First-principles data

PdPtY2 (space group Fm-3m, no. 225) was studied in GGA-PBEsol (remark: without LO-TO splitting), where its top zone-centre optical mode equals 178 1/cm.
Within r2SCAN meta-GGA, Ag2CaLa (space group Fm-3m, no. 225) is found to have a formation energy per atom of -0.31 eV per atom.
Within GGA-PBEsol, Mo2P3 (space group P-6m2, no. 187) (+2.25% biaxial strain in the (0001) plane, other dimensions held) (remark: without LO-TO splitting) is found to have a top zone-centre optical mode of 528 1/cm.
Within DFT-LDA, MnAl (space group Pm-3m) (-1.6% biaxial strain in the (110) plane) is found to have a minimum optical phonon frequency ω_min at the Γ point (imaginary modes negative) of 346.9 1/cm.
H6Li2O3S (space group Amm2, no. 38) was studied in DFT-LDA (remark: doubtful: it includes the strain energy of another functional's geometry), where its mixing enthalpy with respect to C2/m LiH3O2 and C2/m LiH3S2 equals 7.005 meV atom⁻¹.
Be2CdHgTe4 (space group P3m1, no. 156) was studied in GGA-PBEsol, where its minimum optical phonon frequency ω_min at the Γ point (imaginary modes negative) equals 18.82 1/cm.
Within optB88-vdW, CaInSiH (space group P3m1) (remark: without LO-TO splitting) is found to have a top zone-centre optical mode of 1092 1/cm.
AsIn2N (space group P4/mmm, no. 123) (at 8 GPa) was studied in AM05, where its minimum optical phonon frequency ω_min at the Γ point (imaginary modes negative) equals -119.8 1/cm.
Within r2SCAN+SOC, BaCaCu (space group P4/nmm, no. 129) is found to have a calculated electronic band gap of 0.00 eV.
Within GGA-PBEsol, L12 ZrPt3 (space group Pm-3m) (remark: without LO-TO splitting) is found to have a top zone-centre optical mode of 177 1/cm.
SrSnS3 (space group R-3c) was studied in SevenNet-0 (machine-learned potential), where its formation energy per atom equals -0.98 eV per atom.
Within vdW-DF3-opt1, ZrPdAuSn (space group F-43m) is found to have an atomic volume of 18.6 Å³ per atom.
AsGa2In2P3 (space group Cmm2, no. 35) was studied in mBEEF, where its atomic volume equals 23.8 Å³ per atom.
Within HSE06 hybrid DFT, Mn2N (space group P6_3/mmc, no. 194) (+2.4% biaxial strain in the (0001) plane) is found to have a calculated electronic band gap of 0.00 eV.
Within HSE06 hybrid DFT, MgSr2Zn (space group Fm-3m) is found to have a calculated electronic band gap of 0.00 eV.
O4Sc2Sr (space group C2/m, no. 12) was studied in mTASK (remark: doubtful), where its orientationally averaged effective hole mass (harmonic average) equals 3.076 m_0.
AsGa2In2NPSb (space group Pm, no. 6) was studied in DFT-LDA, where its atomic volume equals 22.0 Å³ per atom.
Experimentally, FeHO2 (Pnma) has an ordered moment of 3.64 μB (for Fe, at 65 K, by neutron diffraction, on a powder). FeHO2 (space group P1, no. 1) was studied in DFT-LDA, where its largest atomic spin magnetic moment equals 3.878 μB.
Cr2InS3Sc6 (space group C2/m, no. 12) was studied in DFT-LDA (remark: not the ground state), where its density of states within about 0.4 eV of the Fermi energy equals 0.891 states/eV per atom, its spin polarization near EF equals -21.94 % and its largest atomic spin magnetic moment equals 3.564 μB.
Within OFR2, FeLiO6Sn2 (space group R3, no. 146) (remark: not the ground state) is found to have a largest atomic spin magnetic moment of 4.009 μB.
Within GGA-PBEsol, CaLa2O6Ti (space group R-3, no. 148) is found to have a minimum optical phonon frequency ω_min at the Γ point (imaginary modes negative) of 55.61 1/cm.
Within optB88-vdW, AcO6ScSe (space group P312, no. 149) is found to have an effective mass of electrons of 0.57 m_0.
Br2IRb (space group R-3m, no. 166) was studied in RPA@r2SCAN, where its formation energy per atom equals -1.20 eV per atom.
NbRbS3 (space group Cmc2_1, no. 36) was studied in HSE06 hybrid DFT, where its calculated electronic band gap equals 0.70 eV.
Within HSE12s, Ag2AlF6K (space group Fm-3m, no. 225) is found to have a calculated electronic band gap of 5.09 eV.
Within DFT-LDA, Sr2MnO4 (space group I4/mmm) (remark: not the ground state) is found to have a calculated electronic band gap of 0.00 eV.
Cu2GeS3 (space group Imm2, no. 44) was studied in PET-MAD-S 1.6 (machine-learned potential), where its atomic volume equals 18.3 Å³ per atom.
HfSiO4 (space group I41/a) (on the lattice of HfGeO4) was studied in r2SCAN meta-GGA, where its calculated min. direct gap equals 5.252 eV.
Within GGA-PBEsol, Mg4Se7O (space group R3) (remark: doubtful) is found to have a static relative permittivity of 13.9.
AlMgSeTe3Tl (space group P1, no. 1) was studied in GGA-PBEsol, where its formation energy per atom equals -0.46 eV per atom.
STeZn2 (space group P3m1, no. 156) (+3% uniaxial strain along [0001]) was studied in Stillinger-Weber (force field), where its elastic strain energy equals 6.455 meV atom⁻¹ and its uniaxial stress σ (positive in tension) equals 2.841 GPa.
Br3FHLi5 (space group Cm, no. 8) was studied in r2SCAN meta-GGA, where its formation energy per atom equals -1.71 eV per atom.